First-principles data

* AgCuCdSiS4 (I-4): Hartree-Fock (remark: doubtful: it relaxed to a cell whose proportions differ from the given one's by over 8%) volume 23.9 Å³/atom
* BGa2P3 (P3m1), -2.25% biaxial strain in (0001), no Poisson relaxation: r2SCAN meta-GGA strain energy 14.23 meV per atom, mean in-plane stress σ∥ (positive = tensile) -6.087 GPa
* Co4Ge3Li3Ni2 (Imm2): r2SCAN meta-GGA mean Ni–neighbor distance (8 nearest neighbors) 2.415 angstrom
* SeSn4Te4Zn (I4mm): SG4 ΔEf -0.27 eV atom⁻¹
* SrIn2SnO6 (R-3): r2SCAN meta-GGA average electronic part of the relative permittivity 3.422, orientationally averaged refractive index in the long-wavelength limit 1.850, Δn (ne − no) -0.218
* Ir2MgMo (P4/mmm): DFT (PBEsol) a-axis length 2.839 angstrom, cell length c 7.320 angstrom, crystal density 14.20 g cm⁻³, avg. NN distance rNN 2.697 angstrom
* sodium nickelate (NaNiO2) (P21/c), shear strain of +4.5% between the [100] and [010] directions: HSE12s maximum local spin moment 0.989 μB, strain energy 4.026 meV per atom, τ_shear 3.008 GPa [experiment: unstrained NaNiO2 (monoclinic Jahn-Teller distorted layered structure, C2/m): ordered moment 1 μB (powder, for Ni, neutron diffraction)]
* K2CdGeS4 (I-4), on the lattice of K2CdGeSe4: HSE06 hybrid DFT theoretical minimum direct band gap 3.014 eV
* orthorhombic perovskite magnesium metatitanate (Pnma): SOGGA average electronic part of the relative permittivity 6.275, orientationally averaged refractive index in the long-wavelength limit 2.505 [experiment: MgTiO3 (geikielite (hexagonal), R-3): refractive index 2.19 (mean index)]
* Au2RhSc (P4/mmm), +3% strain along the [110] axis, no transverse cell relaxation: PET-MAD-S 1.6 (machine-learned potential) (remark: without LO-TO splitting) highest-frequency Γ mode without LO–TO splitting 205 cm-1
* LuPd2Sn (Fm-3m), in the ScPd2Sn lattice: HSE06 hybrid DFT theoretical Eg 0.00 eV [experiment: unstrained LuPd2Sn (Fm-3m): band gap 0 eV (a metal, no gap)]
* Ru2CoNi2 (C2/m): HSE06 hybrid DFT (remark: doubtful: the cell isn't fully relaxed) theoretical Eg 0.00 eV
* Ag2S2Sr (P-3m1): PET-OMat-S (machine-learned potential) lowest zone-center optical phonon frequency (negative if imaginary) 58.52 cm-1
* AuNa3O (Pm-3m), +3% biaxial strain in (001), no Poisson relaxation: WC theoretical Eg 0.96 eV
* V4ZrS5Se5 (P3m1): r2SCAN+D3(BJ) ΔEf -1.07 eV atom⁻¹
* Cs2HgSe2 (I4/mmm): DFT-LDA volume 43.3 Å³/atom [experiment: Cs2HgSe2 (Pbam): volume 39.83 Å³/atom (100 K, diffraction)]